Calculated properties

* MnVP2 (space group Pmn21): MACE-MPA-0 (machine-learned potential) volume 13 Å³ per atom
* Sc5InN6 (space group C2/m): vdW-DF-cx volume 12 Å³ per atom
* Pt4RuIrNi2Si8 (space group Cm): GGA-PBEsol volume 14 Å³ per atom
* Zn4CdS3Se2 (space group Cm): GGA-PBE volume 23 Å³ per atom
* PtCrSb2 (space group P-3m1): MACE-MPA-0 (machine-learned potential) volume 21 Å³ per atom
* TaW2 (space group Fmmm): GGA-PBEsol volume 16 Å³ per atom
* gamma-aluminum trihydride: revPBE+D3(BJ) volume 9 Å³ per atom [measured: volume = 9.52 Å³/atom (293 K, diffraction)]
* lautite (CuAsS) (space group Pnma): GGA-PBEsol volume 19 Å³ per atom [measured: volume = 19.35 Å³/atom (298 K, diffraction)]
* Mg2CdZnS2O2 (space group Pm): GGA-PBEsol volume 17 Å³ per atom
* rock-salt CsCl (space group Fm-3m): CHGNet 0.3.0 (machine-learned potential) volume 45 Å³ per atom [measured: volume = 43.24 Å³/atom (diffraction)]
* Co2NiSi6 (space group Immm): PET-MAD-S 1.6 (machine-learned potential) volume 13 Å³ per atom
* BVS4 (space group I-4): GGA-PBEsol volume 19 Å³ per atom